DFT results

Al₄P₃Sb (Amm2)
functional: PBE
formation energy: -0.45 eV/atom

Zn₂AsBr (112̄0) (R3m), t_film = 8.1 Å
functional: HSE06
ionization potential: 5.68 eV

In₂SeS (100) (Pmn2₁), t_film = 6.0 Å
functional: PBEsol+D3
calculated band gap: 0.66 eV

MoSi4C5 (P3m1), B substituting for Si (site 4 of 4), 1 in 16
functional: SevenNet-l3i5 (machine-learned potential)
substitution energy: 1.02 eV

Nb₃RuN₄ (P3m1), ε_biaxial = -0.75%, strain plane (0001)
functional: PW91
density of states within about 0.4 eV of the Fermi level: 0.479 states/eV per atom

ThCr2Si2-type BaPd₂As₂ (100), t_film = 6.7 Å
functional: LDA
density of states within about 0.2 eV of the Fermi level: 0.541 states/eV per atom

InGa2AlS6 (Cm), sheet, 1 layer
functional: PBE+D3(BJ)
mean distance to the nearest neighbour: 2.315 Å
height between the outermost atoms: 5.866 Å
lattice constant a: 3.602 Å
lattice constant b: 6.931 Å

CdMnSeTe (112̄0) (R3m), t_film = 8.7 Å
functional: PBEsol
remark: not the ground state
largest spin moment on one atom: 4.201 μB

3R-MoSe2 (R3m)
functional: LDA
volume: 19.7 Å³/atom

cadmium(II) selenide, (110) slab, t ≈ 13 Å, outermost Se atoms replaced with Te
functional: HSE06@PBE
calculated smallest direct gap: 1.537 eV

pyrite-type ruthenium(IV) sulfide (Pa3̄), selenium replacing sulfur, 1 out of 32
functional: r2SCAN+rVV10
calculated widest gap near the Fermi level: 0.808 eV
calculated gap between filled and empty levels: 0.808 eV
lab value: undoped RuS2 (Pa-3): band gap = 1.3 eV

L12 ZrIr₃ (111), t_film = 11.5 Å
functional: PBE
work function: 4.73 eV

Pt2Se3Te (P3m1), sheet, 1 layer
functional: PBE+D3(BJ)
mean distance to the nearest neighbour: 2.563 Å
height between the outermost atoms: 7.711 Å
lattice constant a: 3.817 Å

Zr2Fe (I4/mcm), (101) surface, 10.4 Å film
functional: MACE-MPA-0 (machine-learned potential)
surface energy: 1.80 J/m2

SrPd₂P₂ (100) (I4/mmm), t_film = 4.2 Å
functional: LDA
work function: 3.82 eV

Cu₂GaAlO₄ (101̄0) (P3̄m1), t_film = 10.1 Å
functional: LDA
surface energy: 1.07 J/m2

CdHgSTe (112̄0) (P3m1), t_film = 6.6 Å
functional: SevenNet-l3i5 (machine-learned potential)
surface energy: 0.10 J/m2

TaSiC₂ (101̄0) (P6₃mc), t_film = 11.1 Å
functional: PBE
density of states within about 0.2 eV of the Fermi level: 0.288 states/eV per atom

W₃Ge₂Si₄ (Fmm2), neutral silicon vacancy (next to 2 Ge, 3 Si and 5 W), 27-atom host supercell, chemical potentials taken from the elemental phases
functional: PBEsol
formation energy: 2.52 eV

elpasolite cesium sodium indium chloride (110), t_film = 14.8 Å
functional: r2SCAN
calculated smallest direct gap: 3.498 eV
lab value: bulk Cs2NaInCl6 (Fm-3m): optical gap = 4.9 eV (powder, UV-vis absorption)

yttrium orthoniobate (P2₁)
functional: PBEsol
remark: without LO-TO splitting
highest zone-center phonon: 757 cm-1
lab value: YNbO4 (M fergusonite (monoclinic), C2/c): highest zone-centre phonon = 815 cm⁻¹ (powder, Raman-active modes only, Raman spectroscopy)

PtTe2 (P-3m1)
functional: PBE
lattice constant a: 4.086 Å
lattice constant c: 5.371 Å
density: 9.629 g/cm³
mean distance to the nearest neighbour: 2.725 Å
shortest distance between two atoms: 2.725 Å
lab value: a = 4.018, c = 5.212 Å (CdI2 type), density = 9.8 g/cm³ (CdI2 type, single crystal, slightly Pt-deficient, trace S, hydrostatic weighing)

In₂Ga₂SSe₃ (P3m1), tin replacing gallium (next to 1 Ga and 3 Se), 1 out of 8
functional: PBE+D3(BJ)
substitution energy: 1.18 eV

SrMgHf₂O₆ (I4̄2m)
functional: PBEsol
volume: 12.5 Å³/atom

MgZnSi2O6 (Cm)
functional: rigid-ion Morse (force field)
bulk modulus: 144 GPa

HfNbO₄ (P4̄m2), neutral hafnium on the niobium site, supercell of 24 atoms
functional: PBE
remark: doubtful
density of states within about 0.4 eV of the Fermi level: 0.432 states/eV per atom

Hf₆O (P3̄1c)
functional: PBEsol
density of states within about 0.4 eV of the Fermi level: 0.599 states/eV per atom

SnGe3 (Fmm2), neutral Sn-on-Ge antisite (next to 2 Ge and 2 Sn), 32-atom cell, Sn-rich
functional: PW91
remark: doubtful: it includes the strain energy of another functional's geometry
formation energy: 0.56 eV

WReSe4 (Cm), sheet, 3 layers
functional: PBE+D3(BJ)
density of states within about 0.2 eV of the Fermi level: 0.380 states/eV per atom

Zr₂N (P4₂/mnm)
functional: PBE
density of states within about 0.4 eV of the Fermi level: 0.516 states/eV per atom

Pt₄GeSi (C2/m)
functional: PET-OMAD-S (machine-learned potential)
remark: without LO-TO splitting
highest zone-center phonon: 367 cm-1

α-GeSe (Pnma), sheet, 4 layers
functional: rev-vdW-DF2
calculated band gap: 0.83 eV
lab value: GeSe (Pnma): band gap = 1.26 eV (nanostructure, 4 layers, diffuse reflectance)